When Heusler AlVMn₂ is calculated with RPBE, the magnetic moment per atom is 0.50 μB/atom. Measurements on it find a saturation moment per atom of 0.455 μB (L2_1).
We ran DFT (LDA) on CdSiP2 (space group I-42d) and found that its P-wave velocity is 5.93 km/s, its shear wave velocity is 3.22 km/s and its Debye characteristic temperature is 388 K. In experiments on it, the Debye temperature is 282 K (chalcopyrite).
When In₄Se₃ (space group Pnnm, #58) is calculated with SCAN, the heat of formation is -0.53 eV per atom.
When NaYbP2S6 (space group P-1) is calculated with r2SCAN+rVV10, the length of lattice vector a is 6.846 Å, the unit cell dimension b is 7.052 Å, the c-axis length is 9.088 Å, the unit cell angle ∠(b, c) is 87.44 °, the β is 87.72 ° and the interaxial angle gamma is 88.54 °.
When marcasite-type OsP₂ is calculated with revTPSS, the average volume per atom is 14.5 Å³ per atom. Measurements on OsP2 (Pnnm) find a volume of 14.64 Å³/atom (diffraction).
We ran AM05 on monazite CePO₄ and found that its length of lattice vector a is 6.432 Å, its unit cell dimension b is 7.022 Å, its c-axis length is 8.184 Å and its β is 125.98 °. Experiment gives CePO4 (P21/c) b = 7.016 Å (diffraction, on the paper's own axes).
We ran SCAN on Li₂SiO₃ (space group Cmc2₁, #36) and found that its length of lattice vector a is 9.338 Å, its unit cell dimension b is 5.356 Å and its c-axis length is 4.653 Å. Measurements on Li2SiO3 (Cmc21) find a = 9.394, b = 5.404, c = 4.649 Å (298 K, diffraction, on the paper's own axes).
We ran LAK on spinel Cr₂NiO₄ (space group Fd-3m, #227) and found that its magnetic moment per atom is 0.57 μB/atom. Experimentally, Cr2NiO4 (Fd-3m) has a saturation moment per atom of 0.043 μB (spinel).
When InAgCs₂Cl₆ double perovskite (space group Fm-3m, #225) (at the r2SCAN+rVV10 geometry) is calculated with PBE0, the theoretical E_gap is 3.07 eV.
When FeB-type LaSi (space group Pnma) is calculated with DFT-PBE, the heat of formation is -0.74 eV per atom. In experiments on it, the formation enthalpy is -130 kJ/mol (298 K).
We ran DFT-r2SCAN on huntite-type GdFe₃B₄O₁₂ and found that its G_iso is 57.8 GPa, its orientation-averaged Young's modulus is 157 GPa, its Poisson's ratio of a randomly oriented polycrystal is 0.356, its C11 is 335 GPa, its C12 is 190 GPa and its C13 is 111 GPa.
When rock-salt EuTe (space group Fm-3m) is calculated with HSEsol, the G_iso is 24.6 GPa, the orientation-averaged Young's modulus is 60.6 GPa, the Poisson's ratio of a randomly oriented polycrystal is 0.230, the C11 is 95.5 GPa, the C12 is 8.4 GPa and the C13 is 8.4 GPa. Experiment gives it a C11 of 93.6 GPa (single crystal, 77.6 K, ultrasonic velocities) and a C12 of 6.7 GPa (single crystal, 77.6 K, ultrasonic velocities).
We ran HSEsol on rock salt NaBr (space group Fm-3m, #225) and found that its G_iso is 12.8 GPa, its orientation-averaged Young's modulus is 32.2 GPa, its Poisson's ratio of a randomly oriented polycrystal is 0.256, its C11 is 46.4 GPa, its C12 is 9.8 GPa and its C13 is 9.8 GPa. Experimentally, it has a shear modulus of 11.71 GPa (rock salt, 300 K, Hill average of single-crystal elastic constants, ultrasonic pulse), a Young's modulus of 29 GPa, a Poisson's ratio of 0.264 (isotropic average of measured elastic constants), a C11 of 38.7 GPa (rock-salt, single crystal, 293 K) and a C12 of 9.7 GPa (rock-salt, single crystal, 293 K).
When alpha-BeCl₂ is calculated with HSE06+D3, the length of lattice vector a is 5.161 Å, the unit cell dimension b is 9.727 Å and the c-axis length is 5.174 Å. As measured, it has a = 5.285, b = 9.807, c = 5.227 Å (diffraction, on the paper's own axes).
We ran r2SCAN+rVV10 on CoLaGe₃ (space group I4mm, #107) and found that its heat of formation is -0.60 eV per atom.
We ran DFT-PBEsol on inverse spinel Fe₂NiO₄ (space group Imma, #74) and found that its spin magnetic moment of Ni is 1.33 Bohr magnetons. Experimentally, Fe2NiO4 (inverse spinel, Fd-3m) has an ordered moment of 2.22 μB (for Ni, octahedral B site, neutron diffraction).
We ran DFT-r2SCAN on hexagonal La2O2S (space group P-3m1) and found that its average volume per atom is 19.8 Å³ per atom. Experimentally, it has a volume of 19.70 Å³/atom (diffraction).
We ran optB86b-vdW on C14 Cr₂Ti (space group P6₃/mmc, #194) and found that its heat of formation is -0.09 eV per atom.
When sillenite TiBi₁₂O₂₀ is calculated with vdW-DF2, the heat of formation is -1.58 eV per atom.
When zinc blende InP is calculated with revPBE, the heat of formation is -0.24 eV per atom. In experiments on it, the formation enthalpy is -22 kcal/mol.
When PdCoO₂ delafossite is calculated with vdW-DF3-opt2, Reuss's bound, as under hydrostatic pressure, the bulk modulus is 211 GPa. In experiments on it, the bulk modulus is 224 GPa (delafossite, 3rd-order Birch-Murnaghan fit, high-pressure XRD).
We ran LAK on lacunar spinel V₄GaS₈ (space group F-43m, #216) and found that its magnetic moment per atom is 0.38 μB/atom. In experiments on it, the saturation moment per atom is 0.062 μB.
We ran BLYP on spinel Co₃O₄ and found that its G_iso is 85.5 GPa, its orientation-averaged Young's modulus is 223 GPa, its Poisson's ratio of a randomly oriented polycrystal is 0.303, its C11 is 284 GPa, its C12 is 142 GPa and its C13 is 142 GPa. Experiment gives it a shear modulus of 83.7 GPa (polycrystal, 295 K, resonant ultrasound spectroscopy), a Young's modulus of 219 GPa (polycrystal, 295 K, resonant ultrasound spectroscopy) and a Poisson's ratio of 0.308 (polycrystal, 295 K, resonant ultrasound spectroscopy).
We ran r2SCANh on danburite (CaSi₂B₂O₈) and found that its ε_inf is 2.64.